DFT results

Crystal & Symmetry & Case & Method & Remark & Result & lab value \\
\hline
AlNiO3 & R3c & - & MACE-MPA-0 (machine-learned potential) & - & G$_{VRH}$ 69.66 GPa; E$_{Hill}$ 185.3 GPa; elastic modulus C$_{11}$ 283.0 GPa; elastic modulus C$_{12}$ 160.5 GPa; elastic modulus C$_{13}$ 105.1 GPa; elastic modulus C$_{33}$ 325.1 GPa & - \\
AlCdGaS$_2$Te$_2$ & #5 & - & PBEsol & - & ΔH$_f$ -0.6 eV/atom & - \\
Na$_2$Nb$_2$SSe$_3$ & #156 & - & PBEsol & - & harmonic average of the effective mass of holes over crystal directions 0.706 m0; G$_{VRH}$ 44.99 GPa; E$_{Hill}$ 111.5 GPa; elastic modulus C$_{11}$ 146.6 GPa; elastic modulus C$_{12}$ 42.51 GPa & - \\
InN & P42/mnm & - & HSEsol & - & electron effective mass m* 0.07 m0 & InN (wurtzite, P63mc): electron mass 0.07 m_e (at band edge) \\
titanium aluminum nitride (Ti$_7$AlN$_2$) & #225 & - & MACE-MPA-0 (machine-learned potential) & - & bulk elastic modulus 151 GPa & - \\
BrSSb & #156 & - & r2SCAN & - & calculated direct band gap 1.690 eV & BrSSb (Pnma): band gap 2.2 eV \\
niobium silver aluminum carbide (Nb$_4$AgAlC$_2$) & #187 & - & PET-OMat-S (machine-learned potential) & - & G$_{VRH}$ 75.08 GPa; E$_{Hill}$ 193.6 GPa; elastic modulus C$_{11}$ 267.8 GPa; elastic modulus C$_{12}$ 86.74 GPa; elastic modulus C$_{13}$ 109.3 GPa; elastic modulus C$_{33}$ 231.2 GPa & - \\
RuNi4Al5 & P4/mmm & +1.5% uniaxial strain along [001], other dimensions held & r2SCAN & - & density of states N(E) averaged over approximately E$_F$ ± 0.2 eV 0.436 states/eV per atom; ΔE vs. the undeformed cell 1.963 meV/atom; uniaxial stress (tension positive) 3.698 GPa & - \\
strontium nickel oxide (SrNi$_3$O$_4$) & #123 & - & MACE-MPA-0 (machine-learned potential) & - & cell volume per atom 15 Å^3/atom & - \\
Al$_4$CO$_4$ & #36 & uniaxial [100] strain of +0.5% & PBEsol & - & calculated band gap 3.8 eV & - \\
CeFN & #166 & - & r2SCAN & - & bulk elastic modulus 136 GPa & - \\
beryllium cadmium selenide (BeCdSe$_2$) & #122 & - & PBEsol & - & total (electronic + ionic) dielectric constant 10 & - \\
Nb2TaSiGe5 & C2 & - & r2SCAN & - & shortest center-to-vertex distance in the Nb coordination polyhedron 2.640 angstrom; maximum first-shell bond length around niobium 2.894 angstrom & - \\
SnGeS2Se2 & - & sheet & PBEsol & - & CBM depth below vacuum 5.6 eV & - \\
CCo$_2$P$_2$Sr$_2$ & #12 & - & PET-OMat-S (machine-learned potential) & - & bulk elastic modulus 75 GPa & - \\
δ-CW & - & ε = +2.4% along [1$\bar{1}$00], all other strain components zero & r²SCAN+SOC & - & density of states N(E) averaged over approximately E$_F$ ± 0.2 eV 0.138 states/eV per atom; ΔE vs. the undeformed cell 13.22 meV/atom; uniaxial stress (tension positive) 16.51 GPa & - \\
Mg$_3$WAu$_{12}$ intermetallic & #123 & - & EAM (force field) & - & bulk elastic modulus 127 GPa & - \\
D019 InTi$_3$ & - & -1% equibiaxial strain in (0001) & r2SCAN & - & density of states N(E) averaged over approximately E$_F$ ± 0.2 eV 0.869 states/eV per atom; ΔE vs. the undeformed cell 3.243 meV/atom; average in-plane stress (tensile positive) -2.497 GPa & - \\
Al$_3$Bi$_3$In$_3$P$_2$Sb & #25 & - & PET-OMAD-S (machine-learned potential) & - & G$_{VRH}$ 19.50 GPa; E$_{Hill}$ 51.49 GPa; Poisson's ratio from the Hill-averaged bulk and shear moduli 0.320; longitudinal sound speed in the polycrystalline material 3.579 km s⁻¹; transverse acoustic velocity v$_T$ in polycrystalline form 1.840 km s⁻¹; Debye temperature from elastic constants 198.1 K & - \\
barium iridium platinum sulfide (Ba$_2$IrPtS$_6$) & #225 & - & r2SCAN & - & ΔH$_f$ -0.8 eV/atom & - \\
Ti$_2$Cu$_3$ intermetallic & #129 & - & HLE17 & - & calculated band gap 0.0 eV & - \\
wolframite-type MoNiO$_4$ & - & - & r2SCAN & - & cell volume per atom 11 Å^3/atom & - \\
Ga7AlAs2Sb6 & Pm & +1.6% biaxial strain in the (001) plane & PET-OMAD-S+D3(BJ) (machine-learned potential) & - & cell volume per atom 26 Å^3/atom & - \\
C$_8$H$_9$NTe & #2 & - & r²SCAN+rVV10 & - & calculated band gap 1.8 eV & - \\
Cs$_2$Ge$_2$NiO$_6$ & #20 & - & PBE+U & - & calculated gap between occupied and unoccupied bands at the sampled k-points (may overestimate the band gap, reported as 0 below 0.1 eV) 2.73 eV & - \\
A15 SnZr$_3$ & #223 & - & HSE06 & - & ΔH$_f$ -0.4 eV/atom & - \\
S$_2$Sc$_2$Se & #71 & under +1.5% shear between [001] and [100] & PBEsol & - & harmonic average of the effective mass of holes over crystal directions 0.308 m0; ΔE vs. the undeformed cell 0.712 meV/atom; shear stress component 0.685 GPa & - \\
AgBC4PN3 & R3m & +2.4% uniaxial strain along [11-20], other dimensions held & HSE06 & - & electron effective mass m* 3.35 m0 & - \\
Cd$_2$S$_2$SeTeZn$_2$ & #123 & - & HSE06 & - & density of states N(E) averaged over approximately E$_F$ ± 0.2 eV 0.096 states/eV per atom & - \\
mercury sulfide (HgS) & #152 & - & r²SCAN+D3(BJ) & doubtful & ΔH$_f$ -0.1 eV/atom & formation enthalpy -58.2 kJ/mol (298 K, red form) \\
BiMgN$_4$SbZn & #7 & - & mTASK & doubtful: the k-points may have missed a band edge, or a crossing of bands & calculated direct band gap 2.293 eV & - \\
α-AgGaO2 & R-3m & +1.5% biaxial strain in the (0001) plane & SevenNet-l3i5 (machine-learned potential) & - & cell volume per atom 13 Å^3/atom & unstrained AgGaO2 (Pna21): volume 13.59 Å³/atom (293 K, diffraction) \\